Simulation summary

| crystal | symmetry | case | measured | method | cell volume per atom [A^3/atom] |
|---|---|---|---|---|---|
| ordered V$_{3}$Ge$_{0.5}$Si$_{0.5}$ | Pm-3 | without spin polarization | - | r²SCAN | 13.0 |
| SrZr(AsO$_{4}$)$_{2}$ | C2/m | - | - | r2SCANh | 14.9 |
| VCoSn4 | I422 | - | - | r²SCAN | 19.8 |
| CrGa$_{4}$ | Im-3m | - | - | r²SCAN | 17.6 |
| Sr$_{2}$Sb$_{2}$O$_{7}$ (strontium pyroantimonate) | Imma | - | - | r2SCAN+rVV10 | 13.5 |
| ThNi5Si3 | Pnma | - | - | r²SCAN | 13.3 |
| pyrochlore praseodymium stannate | - | - | - | r²SCAN | 13.8 |
| SbAsSe$_{3}$ | Pnma | - | - | r2SCAN+rVV10 | 26.4 |
| zinc-blende boron antimonide | - | without spin polarization | - | r2SCAN+rVV10 | 17.9 |
| ordered Cd$_{0.8}$Zn$_{0.2}$S | I-4 | - | - | r2SCAN+rVV10 | 23.7 |
| Sr3MgIrO6 | R-3c | - | - | r²SCAN | 13.5 |
| β-BaCu$_{2}$S$_{2}$ | - | - | BaCu2S2 (Pnma): volume 19.51 Å³/atom (diffraction) | r²SCAN | 19.1 |
| ordered InSb$_{0.5}$As$_{0.5}$ | P-4m2 | - | - | r²SCAN | 31.8 |
| Zr3N2 | Immm | no spin | - | r²SCAN | 14.7 |
| In$_{3}$Ge$_{2}$Se$_{6}$ | P312 | without spin polarization | - | HSE06+D3 | 27.9 |
| Cu$_{23}$VO$_{24}$ | P-1 | - | - | r2SCAN+U | 10.4 |
| SiAsS | P-1 | - | - | optB86b-vdW | 23.0 |
| Ca$_{3}$Hf$_{2}$O$_{7}$ | Ccce | - | - | r2SCAN+rVV10 | 13.3 |
| Ca$_{2}$Nb$_{5}$O$_{9}$ | P4/mmm | - | - | r²SCAN | 12.7 |
| AgHg$_{2}$InTe$_{4}$ | I-42m | - | - | r²SCAN | 34.8 |
| Zn$_{7}$ReO$_{8}$(O$_{2}$)$_{4}$ | P1 | - | - | r²SCAN | 12.3 |
| BaAg$_{3}$Te$_{3}$ | P6$_{3}$/m | - | - | r²SCAN | 34.4 |
| Zr42Ru14O14Se | P1 | no spin | - | r²SCAN | 17.0 |
| Ti$_{2}$N (dititanium nitride) | Cmcm | - | Ti2N (I41/amd): volume 12.58 Å³/atom (diffraction) | GGA-PBEsol | 12.4 |
| Pm2HgSe | P4/mmm | - | - | r²SCAN | 28.2 |
| Y$_{4}$TaN$_{5}$ | I4 | - | - | r2SCAN+rVV10 | 13.6 |
| Rh$_{4}$Ga$_{13}$ | C2/m | - | - | revTPSS | 15.7 |
| IrSb$_{2}$C$_{3}$O$_{3}$F$_{13}$ | P-1 | - | volume 15.82 Å³/atom (103 K, diffraction) | r2SCAN+rVV10 | 15.0 |
| Mg$_{16}$OS$_{15}$ | I-43m | - | - | r2SCANh | 21.7 |
| Na3In2Sb3 | Cmcm | - | - | r2SCAN+rVV10 | 29.9 |
| SrZn11 | I41/amd | - | volume 16.61 Å³/atom (298 K, diffraction) | r²SCAN | 15.9 |
| Tb$_{2}$Ag$_{2}$Zn$_{15}$ | R-3m | - | - | r²SCAN | 15.8 |